Computed values

Nb$_{7}$LaO$_{12}$ (space group P2$_{1}$/c, #14), interstitial Be by the study of a defect (r2SCAN, against HSE06's band edges) => defect formation energy at mid-gap under the most favorable growth conditions 0.44 eV, formation energy of the interstitial with the Fermi level at midgap, referenced to the pure element -1.38 eV
SnMo$_{3}$Nb$_{3}$Si(10-14) (space group R3, #146) by r²SCAN => surface energy γ 2.46 J/m^2
Sn$_{7}$MnHg$_{8}$Ag$_{16}$Se$_{32}$ (space group Cm, #8) by r2SCAN+rVV10 => bulk modulus K 47 GPa
orthorhombic BaSi$_{2}$ by r²SCAN => density 3.63 g/cm3, signed distance to the hull of all other phases (positive above) -30 meV per atom, atomization energy per atom 4.25 eV atom⁻¹ [measured: density 3.54 g/cm³ (orthorhombic BaSi2 type)]
Ba2Zr3S8 (space group C2/m), (42-1) surface by r²SCAN => surface energy γ 0.46 J/m^2
La5Cu2 (space group C2/c) by r²SCAN => E$_{f}$ -0.07 eV atom⁻¹
BiTmTe$_{3}$ (space group R3m, #160) by r2SCAN+D4 (remark: 4f moments left out) => magnetic moment 0.00 μB per atom
InBF$_{4}$ (space group Pnma, #62) by r²SCAN => mean atomic volume 15.4 Å^3/atom [measured: volume 16.09 Å³/atom (diffraction)]
Ti$_{2}$CP(10-10) (space group P6$_{3}$/mmc, #194) by BEEF-vdW, on RPBE's structures => H adsorption energy (BEEF-vdW) -0.26 eV, E$_{ads}$ of OH (BEEF-vdW) -0.50 eV, hydrogen adsorption energy minus OH adsorption energy calculated with the BEEF-vdW functional 0.24 eV
Hg(SCN)2 (space group C2/m) by r²SCAN => DOS effective mass of electrons m$_{de}$ 1.38 m0, hole density-of-states effective mass 1.85 m0, minimum CB to CB+1 separation ΔE$_{min}$ around the CBM 1.78 eV, smallest principal value of the conduction-band effective mass tensor 0.41 m0, heaviest principal electron mass 2.84 m0, energy separation between the CBM and the opposite-spin conduction band edge 0.00 eV
half-Heusler LuPtBi (space group F-43m) by r²SCAN => surface energy for the energetically favored orientation and termination 1.03 J/m^2
Fe3Pd (space group Fm-3m), (110) surface by r²SCAN => surface energy γ 2.01 J/m^2
SnIr$_{4}$Mg$_{3}$ (space group Pmmm, #47) by r²SCAN => magnetic moment 0.00 μB per atom
Bi$_{3}$Ba$_{4}$ (space group I-43d, #220) by r²SCAN => density 6.42 g/cm3, signed distance to the hull of all other phases (positive above) 26 meV per atom, atomization energy per atom 3.30 eV atom⁻¹, N(E$_{F}$) 1.06 per eV per atom
antiperovskite InLa$_{3}$N(110) by r²SCAN => surface energy γ 1.01 J/m^2
Sb$_{3}$AsTe$_{6}$ (space group P2$_{1}$/m, #11), interstitial K by a hydrogen-like model (on r2SCAN+rVV10's band mass) (remark: a hydrogen-like estimate) => donor transition level below the conduction band minimum 0.00 eV, trap depth of the deepest defect level, relative to the nearest band edge 0.00 eV
SrGeO3 (space group P-1) by r²SCAN => elongation ratio of the Wulff shape 1.41, particle flatness (Wulff model) 1.562, Wulff area ratio A$_{hkl}$/A$_{total}$ for the dominant form 39 %, mean specific surface energy of the Wulff polyhedron 0.67 J/m^2, E$_{f}$ of a 5 nm nanoparticle -2.433 eV atom⁻¹, Wulff shape sphericity Ψ 0.85
Ti16C5N3 (space group R-3m) by r²SCAN => mean atomic volume 13.0 Å^3/atom
WZr$_{3}$N$_{6}$ (space group Ibca, #73) by HSE => calculated direct band gap 1.56 eV, bandgap calculated with spin–orbit coupling (SOC) 1.52 eV
CuRbSe$_{4}$(011) (space group P2$_{1}$2$_{1}$2$_{1}$, #19) by r2SCAN+rVV10 => surface energy γ 0.29 J/m^2
Ti$_{3}$Hf$_{2}$N$_{4}$ (space group P-3m1, #164) by r2SCAN+rVV10 => bulk modulus K 247 GPa
Ta5NbC6 (space group C2/m) by RPBE => E$_{ad}$ of H using RPBE 0.18 eV
1T-PtS$_{2}$ by r²SCAN => E$_{f}$ -0.45 eV atom⁻¹ [measured: formation enthalpy -108.8 kJ/mol, or -0.3759 eV/atom]
SiP$_{2}$O$_{7}$ (space group P6$_{3}$/m, #176) by HSE => magnetic moment 0.00 μB per atom
TbLiS$_{2}$ (space group R-3m, #166) by r²SCAN => density 4.63 g/cm3, signed distance to the hull of all other phases (positive above) -45 meV per atom
ReThB$_{4}$ (space group Cmmm, #65) by r2SCAN+rVV10 => E$_{f}$ -0.59 eV atom⁻¹
Co2NbGa (space group Fm-3m) by r²SCAN => average formation energy E$_{f}$ for a vacancy set 1.59 eV
Cu$_{2}$Sc (space group I4/mmm, #139) by GGA-PBEsol => mean specific surface energy of the Wulff polyhedron 1.648 J/m^2, Wulff area ratio A$_{hkl}$/A$_{total}$ for the dominant form 30 %, particle flatness (Wulff model) 1, elongation ratio of the Wulff shape 1.14, Wulff shape sphericity Ψ 0.94, E$_{f}$ of a 5 nm nanoparticle -0.063 eV atom⁻¹
MnHoO$_{4}$ (space group I4$_{1}$/amd, #141) by r2SCAN+rVV10 (remark: 4f moments left out) => magnetic moment 0.00 μB per atom
Hf$_{4}$BN$_{2}$(130) (space group Cmcm, #63) by the study of adsorption in HSE06+D4 (starting from r2SCAN's structures) => H adsorption energy (HSE06+D4) -1.63 eV
Al$_{5}$V$_{4}$(001) (space group C2/m, #12) by r²SCAN => surface energy γ 1.81 J/m^2
Rh$_{7}$Mg$_{4}$As$_{6}$(211) (space group Im-3m, #229) by r²SCAN => surface energy γ 1.23 J/m^2